Simulation summary

With HSE06, we obtain for red copper oxide [Pn3̄m, No. 224] a calculated smallest direct gap of 1.958 eV. Experiment gives it a band gap of 2.1 eV (direct). Calculations on Ge2Ga2Te5 [P-3m1] (on the lattice of Ge2Sb2Te5) with LDA yield a density of states at the Fermi level of 0.429 states/eV per atom. With MACE-MPA-0+D3(BJ) (machine-learned potential), we obtain for ordered In₀.₅Ga₀.₅Se [R3m, No. 160] a shear modulus (Hill average) of 19.90 GPa, a Young's modulus (Hill average) of 49.94 GPa, an elastic constant C11 of 77.94 GPa, an elastic constant C12 of 26.84 GPa, an elastic constant C13 of 12.48 GPa and an elastic constant C33 of 54.55 GPa. Calculations on barium dihydride [Pnma, No. 62] with PBEsol yield a lattice constant a of 6.632 Å, a lattice constant b of 4.110 Å, a lattice constant c of 7.703 Å, a density of 4.408 g/cm³ and a mean distance to the nearest neighbour of 2.625 Å. When BaH2 (Pnma) is measured, a = 6.81, b = 4.168, c = 7.87 Å (powder X-ray diffraction, on the paper's own axes) and the density is 4.15 g/cm³ (distorted PbCl2 type).